Calculated properties

Na2CdGeSe3S in Cm / PBEsol / average volume per atom 22.9 Å3/atom
ZnCd3O2S2 in C2 / r2SCAN+D3(BJ) / average volume per atom 18.6 Å3/atom
MgZnO2 in R-3m / r2SCAN / average volume per atom 9.5 Å3/atom
MgZnTe2 in P-4m2, +1.2% [001] uniaxial strain / PET-MAD-S 1.6 (machine-learned potential) / average volume per atom 31.1 Å3/atom
Ir4GeSi in P4/mmm / MS-PBEl / average volume per atom 15.1 Å3/atom
RbNa2H3 in Immm / PBEsol / average volume per atom 18.0 Å3/atom
MoRh2Zn in P4/mmm / HSE06 / average volume per atom 13.8 Å3/atom
Rb2NaCaF6 in Fm-3m / r2SCAN / average volume per atom 17.3 Å3/atom
ZnNiP in I4/mmm / LDA / average volume per atom 12.4 Å3/atom
In3AlN4 in P-43m / r2SCAN+rVV10 / average volume per atom 14.1 Å3/atom
La3Tl3S3TeSe2 in Cm / MACE-MPA-0 (machine-learned potential) / average volume per atom 32.4 Å3/atom
Mg4NiGa in I422 / PET-OMat-S (machine-learned potential) / average volume per atom 18.5 Å3/atom
MgTi2O5 (magnesium dititanate) in Cmcm / r2SCAN / average volume per atom 13.1 Å3/atom [observed: volume 11.37 Å³/atom (diffraction)]
WMoPt2 in Cmmm / r2SCAN / average volume per atom 15.2 Å3/atom
BaCdCu2O4 in Cmmm / MACE-MPA-0 (machine-learned potential) / average volume per atom 16.8 Å3/atom
Ca2HgO2Cl2 in C2/m / PBEsol / average volume per atom 20.2 Å3/atom